Formula; Symmetry; experiment; Method; Volume per atom [Å^3/atom]
CrWO3; R-3; -; r²SCAN+U; 11
uranium rhodium carbide U₂RhC₂; #139; -; GGA-PBE; 15
indium titanium chloride InTi₂Cl₆; #12; -; r²SCAN+U+rVV10; 27
thulium nickel germanide TmNi₂Ge; #62; -; r²SCAN; 15
zirconium tantalum selenide ZrTaSe₃; #182; -; GGA-PBE; 22
NbNi2ZnSb2; I-42d; -; r²SCAN; 18
VKP₂S₇; #5; volume = 23.32 Å³/atom (diffraction); GGA-PBE; 25
galaxite (Al₂MnO₄); -; -; GGA-PBE; 10
sodium lanthanum selenide NaLaSe₂; #166; -; r²SCAN; 28
intermetallic Ca₂PdPb; #225; -; GGA-PBE; 26
barium magnesium silicide BaMg₂Si₂; #139; volume = 23.98 Å³/atom (diffraction); GGA-PBE; 24
niobium indium lead sulfide Nb₂In₂Pb₁₃S₃; #187; -; r²SCAN; 27
NiGe2; Cmce; -; r²SCAN; 15
TlSbSe2; P-1; TlSbSe2 (Cmmm): volume = 28.21 Å³/atom (diffraction); r²SCAN+rVV10; 29
CoSr₂O₃Cl; #13; CoSr2O3Cl (P4/nmm): volume = 15.22 Å³/atom (diffraction); r²SCAN+U; 16
HgSiO₂; #227; -; r²SCAN; 14
Lu2Sc2N2S3; C2/m; -; HSE; 19
δ′-NbN; #194; volume = 10.55 Å³/atom (diffraction); r²SCAN; 11
intermetallic SrCo₂Ga₉; #191; -; r²SCAN; 17
S₂Br₂; #41; volume = 30.02 Å³/atom (diffraction); r²SCAN+D4; 30
intermetallic Fr₂AgBi; #63; -; r²SCANh; 46
intermetallic LaTh₃; #221; -; r²SCAN; 33
thallium barium chloride Tl₃BaCl₅; #19; -; r²SCAN+rVV10; 30
4H-SrMnO3; P63/mmc; volume = 11.64 Å³/atom (diffraction); GGA-PBE; 12
silver indium tin selenide AgInSnSe₄; #74; -; r²SCAN+rVV10; 26
Gd3CuO6; P-1; -; r²SCAN; 13
intermetallic MgAgSn; #216; -; r²SCAN; 23
cesium tin bromide CsSnBr₃; #140; -; r²SCAN+rVV10; 38
silver rhenium oxide Ag₂ReO₄; #121; -; r²SCAN; 30
niobium nitride Nb₄N₃; #221; -; GGA-PBE; 12
intermetallic NiPtAl₄; #141; -; r²SCAN; 16
NbMgKOF₅; #99; -; r²SCAN; 15